DFT results

Calculations on La2O2Te (I4/mmm, #139) with DFT (LDA) yield an a-axis lattice constant of 4.048 Å and a length of lattice vector c of 12.831 Å. In experiments on it, a = 4.12, c = 13.1 Å (tetragonal).
Calculations on rhodochrosite (MnCO3) with PBE0 yield a mean atomic volume of 10.3 A^3/atom. Measurements on MnCO3 (R-3c) find a volume of 10.32 Å³/atom (diffraction).
Calculations on Ti2CS (P6_3/mmc, #194) with LAK yield a bulk modulus of 183 GPa. Experiment gives Ti2CS (P63/mmc) a bulk modulus of 191 GPa (MAX phase).
With rev-vdW-DF2, we obtain for gray As (R-3m, #166) a shear modulus of a randomly oriented polycrystal of 31.2 GPa, an isotropic Young's modulus of 76.4 GPa, a Poisson's ratio of a randomly oriented polycrystal of 0.225, a second-order elastic constant C11 of 130 GPa, a second-order elastic constant C12 of 41.8 GPa and a second-order elastic constant C13 of 28.7 GPa. As measured, it has a Young's modulus of 39.8 GPa, a C11 of 130 GPa (trigonal, single crystal, 298 K), a C12 of 19.7 GPa (α-As) and a C13 of 62.3 GPa (295 K, quoted from Pace et al.).
With RPBE, we obtain for strontianite (SrCO3) a second-order elastic constant C33 of 84.1 GPa, a second-order elastic constant C44 of 27.6 GPa and a second-order elastic constant C66 of 18.2 GPa.
With PBE0, we obtain for zinc blende AgI a ΔH_f of -0.43 eV atom⁻¹. As measured, it has a formation enthalpy of -14.91 kcal/mol (zinc blende (γ)).
Calculations on 1T-ZrS2 (structure relaxed with r2SCAN+rVV10) with DD-r²SCANH with spin-orbit coupling yield a theoretical E_g^dir of 2.52 eV.
Calculations on Hg3AsS4Cl (P6_3mc, #186) with HSE06+D3 yield a theoretical E_g^dir of 2.75 eV.
Calculations on FeO (Fm-3m) with RPBE yield a mean atomic volume of 10.1 A^3/atom. Experimentally, it has a volume of 10.12 Å³/atom (298 K, diffraction).
Calculations on monoclinic CrCl3 with DFT (r2SCAN) yield an a-axis lattice constant of 6.010 Å, a lattice constant b of 10.407 Å, a length of lattice vector c of 6.328 Å and a beta of 107.74 °. Experiment gives it a = 5.96, b = 10.319, c = 6.116 Å (monoclinic, powder, 293 K, neutron diffraction, on the paper's own axes).
Calculations on YCu2 (Imma, #74) with RPBE yield a bulk modulus of 72 GPa.
Calculations on marcasite FeTe2 (Pnnm, #58) (r2SCAN-optimized structure) with r²SCANh yield a theoretical E_g^dir of 1.45 eV.
With HSE06+D3, we obtain for OsTe2 (Pa-3, #205) an a-axis lattice constant of 6.317 Å. In the lab, it shows a = 6.38 Å (C2 (pyrite type), diffraction).
With HSE06+D3, we obtain for forsterite (Mg2SiO4) a mean atomic volume of 10.0 A^3/atom. Experimentally, it has a volume of 10.36 Å³/atom (295 K, diffraction).
With r²SCAN+U, we obtain for kotoite-type Ni3(BO3)2 a Ni spin moment of 1.72 Bohr magnetons.
Calculations on SrFe2As2 (I4/mmm, #139) with r²SCAN+rVV10 (remark: the same as without the splitting, since it is a metal in r²SCAN+rVV10) yield a highest phonon frequency as q → 0 including the nonanalytic term of 262 cm-1.
With r²SCAN+D3, we obtain for Heusler Pd2ZrIn an a-axis lattice constant of 6.545 Å. In experiments on Pd2ZrIn (Fm-3m), a = 6.536 Å (L2_1 Heusler, polycrystal, powder XRD).
With PBE0, we obtain for BaSm2CuO5 (Pnma) an a-axis lattice constant of 12.362 Å, a lattice constant b of 5.747 Å and a length of lattice vector c of 7.305 Å. When it is measured, a = 12.405, b = 5.744, c = 7.283 Å (diffraction, on the paper's own axes).
Calculations on ErAu2 (I4/mmm, #139) with HSE06+D3 yield a ΔH_f of -0.93 eV atom⁻¹.
With revPBE+D3, we obtain for KI (Fm-3m) a longitudinal wave velocity v_l of 2.53 km s⁻¹, a transverse sound velocity of 1.39 km s⁻¹ and a Debye temperature of 121 K. As measured, it has a longitudinal speed of sound of 2.536 km/s (rock salt, single crystal, 295 K, Hill average of single-crystal constants, ultrasonic pulse), a transverse speed of sound of 1.375 km/s (rock salt, single crystal, 300 K, Hill average of single-crystal constants, ultrasonic pulse) and a Debye temperature of 131 K (calorimetric, limit T to 0 K).
Calculations on LaOBr (P4/nmm, #129) with hybrid DFT (HSE06) yield an a-axis lattice constant of 4.081 Å and a length of lattice vector c of 8.274 Å. Experimentally, LaOBr (P4/nmm) has a = 4.162, c = 7.381 Å (tetragonal layered, powder XRD).
Calculations on ErBiW2O9 (Pnma, #62) with r²SCAN0 yield a mean atomic volume of 13.3 A^3/atom. In experiments on ErBiW2O9 (Pnma), the volume is 13.79 Å³/atom (293 K, diffraction).
With DFT (r2SCAN), we obtain for rock-salt PbSe (Fm-3m) an a-axis lattice constant of 6.175 Å. In the lab, it shows a = 6.12 Å (cF8).
With vdW-DF-cx, we obtain for monoclinic SrCrO4 an a-axis lattice constant of 6.707 Å, a lattice constant b of 7.379 Å, a length of lattice vector c of 8.579 Å and a beta of 126.61 °. As measured, it has a = 7.065, b = 7.376, c = 6.741 Å (monazite-type, P21/n setting, powder XRD, on the paper's own axes).
With r²SCAN0, we obtain for α-KYbW2O8 a theoretical bandgap of 6.30 eV.
Calculations on CoBr2 (P-3m1) (on the r2SCAN+U+rVV10 structure) with hybrid DFT (HSE06) yield a theoretical E_g^dir of 3.54 eV. As measured, CoBr2 (P-3m1) has a band gap of 3.0 eV (film, 1 layer, scanning tunnelling spectroscopy).
Calculations on Sr3Cu2Sc2O5S2 (I4/mmm) with DFT-PBE yield an a-axis lattice constant of 4.091 Å and a length of lattice vector c of 26.189 Å. In the lab, it shows a = 4.076, c = 25.985 Å (diffraction).
Calculations on sperrylite (PtAs2) with DFT-PBEsol yield a mean atomic volume of 17.8 A^3/atom. Experimentally, PtAs2 (Pa-3) has a volume of 17.70 Å³/atom (diffraction).
Calculations on BIBO (BiB3O6) with revPBE (remark: it relaxed far from the starting structure) yield a high-frequency relative permittivity of 3.25. Measurements on it find an electronic permittivity of 3.3 (monoclinic, single crystal, along c, 300 K, polarized IR reflectivity).
Calculations on PdPb2 (I4/mcm, #140) with BLYP yield a mean atomic volume of 26.5 A^3/atom. Experiment gives it a volume of 22.95 Å³/atom (diffraction).
With mTASK, we obtain for defect chalcopyrite CdIn2Te4 (I-4, #82) (structure relaxed with r2SCAN+rVV10) a theoretical bandgap of 2.26 eV. In the lab, CdIn2Te4 (I-4) shows a band gap of 1.15 eV (indirect).
Calculations on hexagonal YSi2 with hybrid DFT (HSE06) yield an a-axis lattice constant of 4.047 Å and a length of lattice vector c of 4.002 Å. In the lab, YSi2 (P6/mmm) shows a = 3.85, c = 4.14 Å (diffraction).